K4Li2TlP3 in Fmm2
functional: r2SCAN+rVV10
volume per atom: 27.3 Å³/atom

CaCr2O4 in Pmmn
functional: r2SCAN+U
total magnetic moment per atom: 0.00 μ_B/atom

orthorhombic Hg2AlCrF5 in Cmmm
functional: r2SCAN+U
E_f: -2.57 eV/atom

tetragonal calcium difluoride in I4/mmm
functional: DFT (PBE)
total magnetic moment per atom: 0.00 μ_B/atom

monoclinic RaPtI6 in C2/c, gap: HSE06, wavelength: 589, thickness: 500
functional: r2SCAN+rVV10 with independent particles and HSE06's gap, at long wavelengths
index of refraction n(λ → ∞) at the independent-particle level: 2.80
independent-particle birefringence Δn in the long-wavelength limit: 0.252

Rb2BaCr2O8 in R-3m
functional: r2SCAN+rVV10
volume per atom: 16.1 Å³/atom

tetragonal RbK2Mg2F7 in I4/mmm
functional: diffusion Monte Carlo on cohesion (with LDA's fixed nodes)
diffusion Monte Carlo cohesive energy: 4.47 eV/atom

triclinic NiFeO(AsO4) in P-1
functional: r2SCAN+U
mass per unit volume: 5.12 g/cc
ΔE vs. competing phases: -12 meV atom⁻¹

Sc5Ga3 in R-3m
functional: r2SCAN meta-GGA
E_f: -0.50 eV/atom
expt.: Sc5Ga3 (P63/mcm): formation enthalpy -475 kJ/mol, or -0.616 eV per atom (give or take 0.021, by high-temperature direct synthesis calorimetry)

tetragonal Tl2PdCl4 in P4/mmm, gap: HSE06, wavelength: 1550, thickness: 500
functional: PBE with spin-orbit coupling, by independent particles and with the shift to HSE06's gap, at 1550 nm
refractive index n at 1550 nm with SOC (below the direct band gap): 2.07
SOC-included birefringence at 1550 nm (if the photon energy is less than the direct gap): 0.138

monoclinic BiSc2Se3I3 in P21/m
functional: r2SCAN+rVV10
E_f: -1.29 eV/atom

trigonal CsKAu3As2 in P-3m1
functional: r2SCAN+rVV10
mass per unit volume: 6.79 g/cc
atomisation energy per atom: 3.16 eV/atom

GdCo4B4 in P42/n
functional: r2SCAN meta-GGA
mass per unit volume: 7.99 g/cc
atomisation energy per atom: 5.72 eV/atom
DOS at the Fermi level: 0.365 per eV per atom

Hf2Ni in I4/mcm
functional: DFT (PBE)
bulk modulus: 132 GPa

monoclinic KYGeS4 in P21
functional: r2SCAN meta-GGA
mass per unit volume: 3.05 g/cc
ΔE vs. competing phases: -20 meV atom⁻¹
atomisation energy per atom: 4.42 eV/atom

NaCr3V2S8 in Cm
functional: r2SCAN meta-GGA
mass per unit volume: 3.50 g/cc
atomisation energy per atom: 4.33 eV/atom
DOS at the Fermi level: 0.092 per eV per atom

orthorhombic ordered Cd0.5Zn0.5S in Pna21
functional: DD-RSH-CAM with spin-orbit coupling
calculated electronic band gap: 3.30 eV

potassium zinc trifluoride fluoroperovskite
functional: DFT (PBE)
rigidity modulus: 33 GPa
modulus of elasticity: 85 GPa
expt.: shear modulus 39.2 GPa (cubic perovskite, 295 K, Hill average of measured single-crystal elastic constants, ultrasonic pulse)

Lu2MgS4 in Fd-3m
functional: DFT (PBE)
total magnetic moment per atom: 0.00 μ_B/atom

orthorhombic Na3CO2I3 in Cmcm
functional: DFT (PBE)
mass per unit volume: 2.45 g/cc
ΔE vs. competing phases: 30 meV atom⁻¹
atomisation energy per atom: 3.64 eV/atom

α-Fe2O3 in R-3c
functional: r2SCAN+U
max. AM spin splitting: 0.42 eV
mean altermagnetic spin-splitting energy ⟨ΔE⟩: 0.070 eV
E(lowest non-altermagnetic order) − E(lowest altermagnetic order): 82.8 meV per magnetic atom

EuCoO2 in P4/mmm
functional: r2SCAN meta-GGA
total magnetic moment per atom: 1.21 μ_B/atom

cubic Ba2NiUO6 in Fm-3m
functional: r2SCAN+U
E_f: -3.03 eV/atom

orthorhombic Co3F8 in Cmmm, transition: Curie
functional: PBE+U linear response
Weiss temperature from linear-response exchange parameters: -169 K
spin-wave bandwidth (linear response): 61 meV
magnon stiffness (linear response): 120 meV Å²

LiYSn in P63mc
functional: DFT (PBE)
volume per atom: 23.3 Å³/atom

LiMg2AgC6 in Cm
functional: r2SCAN meta-GGA
E_f: 0.35 eV/atom

Lu(OH)3 in R3c
functional: r2SCAN+D4
mass per unit volume: 5.32 g/cc
ΔE vs. competing phases: 50 meV atom⁻¹

tetragonal BaIrSnF in P4/nmm
functional: r2SCAN meta-GGA
rigidity modulus: 28 GPa
modulus of elasticity: 72 GPa

CeGdAu in Pnma
functional: r2SCAN meta-GGA
largest local moment: 7.19 Bohr magnetons
saturation magnetic polarisation J_s: 0.00 T
magnitude of the spin polarization at the Fermi level: 0.0 %
energy of the lowest non-ferromagnetic order relative to the ferromagnetic state: -8 meV per magnetic atom

monoclinic Li2CoO3 in C2/m
functional: r2SCAN meta-GGA
mass per unit volume: 4.22 g/cc
ΔE vs. competing phases: -18 meV atom⁻¹
atomisation energy per atom: 4.48 eV/atom

tetragonal lithium gallium ditelluride in P41212
functional: r2SCAN+rVV10
volume per atom: 30.7 Å³/atom

BaMn3O4 in P21/m
functional: r2SCAN+U
calculated E_g^dir: 1.42 eV